At the HSEsol level, Hf<sub>3</sub>RuRh<sub>2</sub> in P4/mmm shows an average DOS within approximately ±0.2 eV of the Fermi level of 0.457 states/eV per atom.
According to hybrid DFT (HSE06), In<sub>8</sub>AlGaP<sub>6</sub>Sb<sub>4</sub> in C2 has a computed E<sub>g</sub>^dir of 0.591 eV.
According to hybrid DFT (HSE06), Cs<sub>2</sub>PbO<sub>2</sub> in P-1 has a computed E<sub>g</sub>^dir of 2.701 eV.
At the DFT (r2SCAN) level, KCN (potassium cyanide) in R3m shows an atomic volume of 19 Å³ per atom.
At the DFT (r2SCAN) level, the cesium zinc iodide CsZn2I5 in No. 5 shows a mean distance d<sub>avg</sub> of the 4 nearest atoms from the Zn site of 2.622 Å.
At the GLLB-SC level, Be<sub>2</sub>Zn<sub>2</sub>TeS<sub>3</sub> in Cm shows a computed bandgap energy of 2.4 eV.
At the DFT (PBEsol) level, La<sub>2</sub>Fe<sub>17</sub> in R-3m (-1% biaxial strain in the (0001) plane) shows an atomic volume of 13 Å³ per atom.
At the TPSS level, FeCoSi in P6<sub>3</sub>/mmc shows a net spin moment of 0.8 Bohr magnetons per atom.
According to DFT (r2SCAN), YAgSSe in P2<sub>1</sub> has a m<sub>e</sub>* of 0.43 m_0.
At the rev-vdW-DF2 level, TiMo<sub>2</sub>S<sub>2</sub>Se<sub>4</sub> in P3m1 shows an average DOS within approximately ±0.2 eV of the Fermi level of 0.284 states/eV per atom.
At the hybrid DFT (HSE06) level, GaAl<sub>4</sub>AsSb<sub>4</sub> in Imm2 shows a computed bandgap energy of 1.3 eV.
At the hybrid DFT (HSE06) level, Au2SnSb2 in R-3m (+3% biaxial strain in the (0001) plane, other dimensions held) shows an average DOS within approximately ±0.2 eV of the Fermi level of 0.424 states/eV per atom, a strain energy of 20.68 meV/atom and an average of the two in-plane principal stresses (tension taken as positive) of 4.251 GPa.
According to PBE0@PBE, LaSn<sub>2</sub>TaO<sub>6</sub> in R-3 has a computed E<sub>g</sub>^dir of 4.634 eV.
In experiments on unstrained WC (P-6m2), the volume is 10.38 Å³/atom (diffraction). At the DFT (PBEsol) level, WC (tungsten monocarbide) in P4/nmm (+0.75% biaxial strain in the (100) plane) shows an atomic volume of 10 Å³ per atom.
At the r2SCAN-L level, CrCoCuIn in P4/nmm shows a net spin moment of 0.9 Bohr magnetons per atom.
At the DFT (PBEsol) level, Mg2SnS4 in I-42m shows an atomic volume of 25 Å³ per atom.
At the PBEsol+DMFT level, PdAu<sub>3</sub>Sn<sub>6</sub> in P3m1 shows a largest screened d-shell local moment in the paramagnetic phase of 0.011 Bohr magnetons, a largest instantaneous d-shell magnetic moment of 0.703 Bohr magnetons and a mass enhancement m*/m of 1.002.
According to DFT (PBEsol), SrSn<sub>2</sub>Te<sub>3</sub> in P-3m1 (remark: without LO-TO splitting) has an ω<sub>max</sub>(Γ) of 141 cm-1.
According to hybrid DFT (HSE06), Rb<sub>2</sub>NaNF<sub>6</sub> in Fm-3m has a computed E<sub>g</sub>^dir of 4.342 eV.
At the MACE-MPA-0 (machine-learned potential) level, kiddcreekite (Cu<sub>6</sub>SnWS<sub>8</sub>) shows a G<sub>VRH</sub> of 21.07 GPa, an isotropic Young's modulus in the Voigt–Reuss–Hill (VRH) scheme of 56.03 GPa, a C<sub>11</sub> of 74.08 GPa, a C<sub>12</sub> of 45.37 GPa, a C<sub>44</sub> of 27.24 GPa and a Poisson's ratio (Hill) of 0.330.
According to SevenNet-l3i5 (machine-learned potential), BaGa2GeO6 in R-3 has a lowest zone-center optical phonon frequency (negative if imaginary) of 67.24 cm-1.
At the DFT (r2SCAN) level, VCuGa2 in P4/mmm shows a Θ<sub>D</sub> (elastic) of 451.9 K.
According to DFT-LDA, Hf2VSe4Te2 in C2/m has a computed bandgap energy of 0.0 eV.
At the DFT (PBEsol) level, Fe6PtPd in Fm-3m shows a C<sub>44</sub> of 87.96 GPa, a highest spin magnetic moment among all atomic sites of 2.621 Bohr magnetons, an E<sub>MAE</sub> (easy axis > 0) of 0.000 meV/atom, a magnetocrystalline anisotropy energy per unit volume (positive values favor an easy axis) of 0.000 MJ/m³, a μ<sub>orb</sub> of the most magnetic element of 0.072 Bohr magnetons and a Poisson's ratio (Hill) of 0.383.